Calculated properties

According to PBEsol+DMFT, Sr2MnO2Cl2 (space group I4/mmm) (+1.6% uniaxial deformation along [001], cell otherwise fixed) has a largest long-lived d-shell local moment in the paramagnetic state of 4.791 μ_B and a largest instantaneous d-shell magnetic moment of 4.812 μ_B. According to PET-MAD-S 1.6 (machine-learned potential), NaAgCdGeSe4 (space group I-4) (+1% strain applied along the [100] axis) has a cell volume per atom of 27.3 Å³ per atom. According to DFT-PBEsol, Li2TiF6 (lithium hexafluorotitanate) (space group P-31m) has a ΔEf of -3.27 eV/atom. At the DFT-r2SCAN level, ordered Ba0.5Sr0.5F2 (space group P4/mmm) (1/1 superlattice) shows a cell volume per atom of 17.9 Å³ per atom. At the DD-PBE0 level, CaZn2PCl3 (space group Pm) (cell parameters taken from CaZn2PBr3) shows a computed electronic band gap of 3.95 eV. At the optB88-vdW level, PtGeSe2Te2 (space group P-1) (remark: doubtful: it includes the strain energy of another functional's geometry) shows a formation energy referenced to the P21/m phases of PtSeTe and GeSeTe of 12.77 meV/atom. According to SCAN+rVV10, Zn5S4Te (space group R3m) has a cell volume per atom of 20.8 Å³ per atom. According to LC-ωPBE+SOC, monoclinic BaCO3 (space group P21/m) has a computed electronic band gap of 11.91 eV. According to optB88-vdW, hexagonal niobium disilicide has a ΔEf of -0.38 eV/atom. When it is measured, the formation enthalpy is -161 kJ/mol (give or take 0.017, at 298 K). At the PET-MAD-S 1.6 (machine-learned potential) level, Ba2Zn4AlGaSn2 (space group Amm2) shows a ΔEf of -0.40 eV/atom. At the DFT-r2SCAN level, SrNiTeO6 (space group P312) (under biaxial strain of +1.2% in the (0001) plane) shows a unit cell dimension a of 5.072 Å, a cell length c of 5.398 Å, a crystal density of 5.107 g cm⁻³, a mean NN distance of 1.961 Å, a minimum distance from Sr to its nearest neighbors of 2.526 Å and a longest Sr bond length in the first coordination shell of 2.526 Å. At the DFT-r2SCAN level, Cu3Rh (space group Immm) shows a cell volume per atom of 12.2 Å³ per atom. According to DFT-r2SCAN, ZrRu4Zn2Ge (space group P4/mmm) has a crystal density of 10.12 g cm⁻³, a mean NN distance of 2.617 Å, a unit cell dimension a of 4.308 Å, a cell length c of 6.181 Å and an average of the 14 shortest interatomic distances from the Zr site of 2.869 Å. According to DFT-PBEsol, Cd3SbCl3 (space group Pm) has a ΔEf of -0.67 eV/atom. According to MACE-MPA-0 (machine-learned potential), Li2CrO2 (space group P-3m1) (remark: not the ground state) has a G_VRH of 30.15 GPa, an isotropic Young's modulus in the Voigt–Reuss–Hill (VRH) scheme of 80.73 GPa, an elastic stiffness constant C11 of 181.7 GPa, an elastic stiffness constant C12 of 51.17 GPa, an elastic stiffness constant C13 of 34.37 GPa and an elastic stiffness constant C33 of 152.8 GPa. According to r2SCAN+D3(BJ), CaAgTeI (space group R-3m) has a cell volume per atom of 32.2 Å³ per atom. At the r2SCAN+D3(BJ)-ATM level, ordered W0.25Mo0.75C (space group P-6m2) shows a ΔEf of -0.23 eV/atom. According to DFT-PBEsol, Ba2CoZnO2Se2 (space group P3m1) (remark: not the ground state) has a G_VRH of 26.21 GPa, an isotropic Young's modulus in the Voigt–Reuss–Hill (VRH) scheme of 68.44 GPa, an elastic stiffness constant C11 of 97.58 GPa, an elastic stiffness constant C12 of 51.62 GPa, an elastic stiffness constant C13 of 37.80 GPa and an elastic stiffness constant C33 of 83.45 GPa. According to LDA+SOC, LiIn2AsTe2 (space group I-4m2) has a ΔEf of -0.45 eV/atom. According to DFT-PBEsol, InVO4 (indium orthovanadate) (space group F-43m) has a ΔEf of -1.98 eV/atom. At the r2SCAN+D4 level, Al5N2Sb3 (space group Imm2) shows a near-Fermi-level density of states (DOS, window half-width ≈ 0.4 eV) of 0.147 states/eV per atom. At the r2SCAN-L level, ordered Mg0.25Hg0.75Se0.25Te0.75 (space group Cm) shows a computed electronic band gap of 0.00 eV. According to DFT-PBEsol, Pd8Ga (space group I4/mmm) has a near-Fermi-level density of states (DOS, window half-width ≈ 0.2 eV) of 1.102 states/eV per atom. According to DFT-PBEsol, Ba2NiHg (space group R3m) (cell parameters taken from Ba2NiZn) has a near-Fermi-level density of states (DOS, window half-width ≈ 0.2 eV) of 0.837 states/eV per atom and a ⟨vF⟩ of 2.973 10⁵ m/s.